DFT results

YGaN2 [P-4m2]
functional: PBEsol on HSE06 bands + SOC
electron mobility along the c axis at room temperature: 530.9 cm² V⁻¹ s⁻¹
hole mobility μ_h at room temperature (averaged over directions): 39.02 cm² V⁻¹ s⁻¹
in-plane (ab) hole mobility at room temperature: 29.09 cm² V⁻¹ s⁻¹
hole mobility along the c axis at room temperature: 58.87 cm² V⁻¹ s⁻¹
average hole mobility in the strained plane at room temperature: 43.98 cm² V⁻¹ s⁻¹
p-type carrier mobility at room temperature, perpendicular to the plane of applied strain: 29.09 cm² V⁻¹ s⁻¹

cristobalite-type boron phosphate, 4 GPa
functional: PBEsol on HSE06 bands + SOC
remark: doubtful
electron mobility along the c axis at room temperature: 217.8 cm² V⁻¹ s⁻¹

GeSiC2 [P-4m2, #115]
functional: PBEsol on HSE06 bands + SOC
electron mobility along the c axis at room temperature: 1990 cm² V⁻¹ s⁻¹

CuAu-ordered AlGaN2
functional: PBEsol on HSE06 bands + SOC
electron mobility along the c axis at room temperature: 916.4 cm² V⁻¹ s⁻¹
300 K electron mobility, perpendicular to the plane of strain: 916.4 cm² V⁻¹ s⁻¹
hole mobility μ_h at room temperature (averaged over directions): 62.80 cm² V⁻¹ s⁻¹
in-plane (ab) hole mobility at room temperature: 66.64 cm² V⁻¹ s⁻¹
hole mobility along the c axis at room temperature: 55.12 cm² V⁻¹ s⁻¹
average hole mobility in the strained plane at room temperature: 66.64 cm² V⁻¹ s⁻¹
lab value: Al0.5Ga0.5N (alloy, P63mc): electron mobility 33.6 cm²/(V s) (film, doped, 1.4e+18 carriers per cm³, 295 K, Hall mobility, van der Pauw Hall effect); Al0.5Ga0.5N (alloy, wurtzite, P63mc): hole mobility 2.7 cm²/(V s) (film, 2.2e+17 carriers per cm³, p-type, Mg-doped, on AlN/sapphire template)